Calculated properties

We ran r2SCAN on KMgNiO6I (space group P312) and found that its a is 5.184 Å, its c is 6.460 Å, its ρ$_{calc}$ is 3.811 g cm⁻³, its nearest-neighbor distance averaged over all atoms is 2.024 Å, its distance from oxygen to the closest atom in its first coordination shell is 1.893 Å and its largest O–ligand distance in the first coordination shell is 2.077 Å. When Si$_2$TiV (space group R$\bar{3}$m) is calculated with PBE, the DOS within ~0.2 eV of E$_F$ is 0.673 states/eV per atom and the Fermi velocity averaged over the Fermi surface is 2.784 10⁵ m/s. We ran PET-OMAD-S (machine-learned potential) on AlAs$_5$Ga$_7$P$_3$ (space group Pm) and found that its Voigt–Reuss–Hill shear modulus is 39.22 GPa and its E$_{VRH}$ is 99.15 GPa. When CsAu3Se2 (space group P-3m1) (-2.25% biaxial strain in the (10-10) plane) is calculated with MACE-MPA-0+D3(BJ) (machine-learned potential), the min. optical phonon freq. at Γ (imag. as negative) is 32.15 1/cm. When O$_6$RuSr$_2$Zr (space group C2/m) (uniaxial strain ε = +2% along [100]) is calculated with PBE, the DOS within ~0.2 eV of E$_F$ is 0.281 states/eV per atom, the spin polarization around the Fermi energy is -99.35 %, the highest spin moment of any atom is 1.095 μB, the elastic strain energy is 2.944 meV atom⁻¹ and the uniaxial normal stress (compression negative) is 3.645 GPa. When VHI (space group P63/mmc) (at 8 GPa) is calculated with PBEsol, the magnetic moment per atom is 1.00 μB/atom. When Mn2SSe (space group P-6m2) is calculated with HSE03, the highest spin moment of any atom is 4.267 μB. When MgO$_3$Ti (space group C2/c) is calculated with MACE-MPA-0 (machine-learned potential), the min. optical phonon freq. at Γ (imag. as negative) is 80.77 1/cm. We ran PET-MAD-S 1.6+D3(BJ) (machine-learned potential) on GeSSe (space group C2/m) and found that its min. optical phonon freq. at Γ (imag. as negative) is 93.40 1/cm. We ran PBE on Ba$_2$F$_6$Mg (space group P$\bar{3}$m1) and found that its E$_f$ is -3.61 eV/atom. We ran PBE on BGaInN$_3$ (space group Cm) and found that its electron effective mass is 0.22 m0. We ran PBE on Li$_5$O$_5$Ta (space group C2/m) and found that its average distance from the Ta site to its 6 nearest neighbors is 2.003 Å. We ran PBE on C$_5$Pb$_2$Si$_3$ (space group R3m) and found that its electron effective mass is 0.30 m0. We ran PBEsol on As$_2$W (space group C2/m) (same cell size and shape as NbAs$_2$) and found that its DOS within ~0.2 eV of E$_F$ is 0.446 states/eV per atom. When Ta (space group Im-3m) (at 4 GPa) is calculated with r2SCAN, the DOS within ~0.2 eV of E$_F$ is 1.241 states/eV per atom and the Fermi velocity averaged over the Fermi surface is 6.266 10⁵ m/s. We ran GW (G0W0 from PBE) on CaF$_4$Zn (space group P4/mmm) and found that its calculated energy gap is 7.18 eV. When a sheet of AuHO2 is calculated with PBE, the b-axis lattice constant is 4.587 Å, the distance between the outermost atomic planes is 1.129 Å, the distance from hydrogen to the closest atom in its first coordination shell is 1.067 Å and the largest H–ligand distance in the first coordination shell is 1.067 Å. When PdSe2 (space group Pbca) is calculated with LDA, the DOS within ~0.4 eV of E$_F$ is 0.574 states/eV per atom. When a two-dimensional (2D) nanosheet of Br$_3$Ti (same cell size and shape as TiCl$_3$) is calculated with r2SCAN, the E$_{vac}$ − E$_{CBM}$ is 5.05 eV. When CrCu$_6$F$_{18}$Mn$_2$ (space group P$\bar{3}$m1) is calculated with PBE+U, the V/N is 12.6 Å³/atom. We ran PBEsol on KMo3Te3 (space group P63/m) and found that its calculated energy gap is 0.00 eV. We ran LDA on a two-dimensional (2D) nanosheet of Br$_4$CdHg (same cell size and shape as CdHgCl$_4$) and found that its VBM depth below vacuum is 6.90 eV. We ran PBEsol on TeZn (+1.5% biaxial strain in (110), no Poisson relaxation) (remark: without LO-TO splitting) and found that its highest optical phonon frequency at Γ is 173 1/cm. As measured, unstrained TeZn (zinc blende, F-43m) has a highest zone-centre phonon of 177 cm⁻¹ (single crystal, 300 K, off-resonance Raman). We ran PBE on iridarsenite (IrAs2) (space group P21/c) and found that its V/N is 18.2 Å³/atom. As measured, it has a volume of 17.34 Å³/atom (diffraction).